DFT results

crystal	space group	system	measured	theory	remark	result
CaPtAs	P-6m2, #187	-	-	PBEsol	doubtful	N(E) within ~0.4 eV of EF 0.430 states/eV per atom
TiSi	Cmmm	-	-	r2SCAN	-	N(E) within ~0.4 eV of EF 0.546 states/eV per atom
Ba2Bi2O2Se3	C2/m, #12	Sn_{Bi} defect, 1 out of 6	-	r2SCAN	-	ΔE_sub 0.36 eV
RbUO3	Pm-3m, #221	Cs_{Rb} defect, 1 out of 8	-	MACE-MPA-0 (machine-learned potential)	-	ΔE_sub 0.42 eV
silver(II) sulfate	P-1, #2	neutral Vac_{O} defect (site 2 of 4), simulation box of 36 atoms	-	LDA	-	N(E) within ~0.4 eV of EF 0.284 states/eV per atom
Sr5Ge2Sb	Fmmm, #69	neutral Vac_{Sr} defect (9-fold site), simulation box of 32 atoms	-	HSE06	-	N(E) within ~0.4 eV of EF 0.226 states/eV per atom
Mg3Zn4O7	C2/m, #12	neutral Vac_{Zn} defect (site 1 of 2), 42-atom simulation cell, with respect to the elemental phases	-	HSE06	doubtful: it includes the strain energy of another functional's geometry	E_form 6.35 eV
RbKSe5 (0 1 0) surface	Cm, #8	t_film = 21.0 Å	-	LDA	doubtful: the cells may differ in a second way, such as a distortion that only some of them made, so their differences needn't come from the stated change	IP 4.41 eV
Nb2TiMoC4	I-4m2, #119	-	-	PET-MAD-S 1.6 (machine-learned potential)	-	stiffness matrix element C44 108.0 GPa; Poisson's ratio (Voigt–Reuss–Hill average) 0.263; longitudinal wave velocity of the polycrystalline aggregate 8.002 km/s; polycrystalline shear wave velocity 4.541 km/s; Debye temperature from elastic wave velocities 680.9 K
SrTiN2	P4/nmm	(100) surface, 9.6 Å film	-	HSE06	-	IP 3.96 eV
InGa4P2Sb3 (11-20) surface	R3m, #160	t_film = 8.4 Å	-	LDA	-	IP 4.95 eV
TaNb6C3N4	Cm, #8	O_{N} defect (site 4 of 4), 1 out of 12	-	SevenNet-0 (machine-learned potential)	-	ΔE_sub -1.55 eV
titanium digermanide (11-20) surface	P6222, #180	t_film = 10.6 Å	-	r2SCAN	-	E_vac − EF 3.99 eV
ZrTiGe2O8	I-4, #82	-	-	LDA	doubtful: it includes the strain energy of another functional's geometry	formation enthalpy -2.77 eV atom⁻¹
Mg2Cd3S4Te (11-20) surface	R3m, #160	t_film = 8.3 Å	-	HSE06	-	γ_surf 0.37 J/m²
CaPdAgSi2 (1 0 0) surface	I-4m2, #119	t_film = 4.2 Å	-	HSE06	-	E_vac − EF 3.58 eV
copper aluminum diselenide	C2, #5	-	CuAlSe2 (I-42d): volume 21.54 Å³/atom (diffraction)	r2SCAN+D3(BJ)	-	volume 21.1 Å3/atom
Y3IrNi2Al3 (10-10) surface	P-62m, #189	t_film = 12.1 Å	-	PBEsol	-	theoretical VBM–CBM gap 0.00 eV
C40 tantalum digermanide (0001) surface	-	t_film = 4.5 Å	-	r2SCAN	-	γ_surf 1.68 J/m²
Mg3NbCo8	P3m1	-	-	r2SCAN	-	a 4.805 Å; c-axis lattice parameter 7.830 Å
Pt2Pd4B	Fddd, #70	-	-	PBEsol	-	N(E) within ~0.4 eV of EF 0.988 states/eV per atom
Al3BAs4	Cm, #8	-	-	PET-MAD-S 1.6 (machine-learned potential)	-	VRH shear modulus G 52.33 GPa; polycrystalline Young's modulus (Hill) 128.5 GPa; Poisson's ratio (Voigt–Reuss–Hill average) 0.228; empirical-model Hv 7.902 GPa; longitudinal wave velocity of the polycrystalline aggregate 6.111 km/s; polycrystalline shear wave velocity 3.629 km/s
ordered Cd0.5Hg0.5S	I-42d, #122	Zn_{Cd} defect, 1 out of 8	-	mTASK	-	theoretical largest eigenvalue gap in the neighborhood of the Fermi level 1.591 eV; theoretical HOMO-LUMO gap 1.591 eV
KLi2LuSb2 (11-20) surface	P-3m1, #164	t_film = 9.2 Å	-	HSE06	-	electron affinity χ 2.33 eV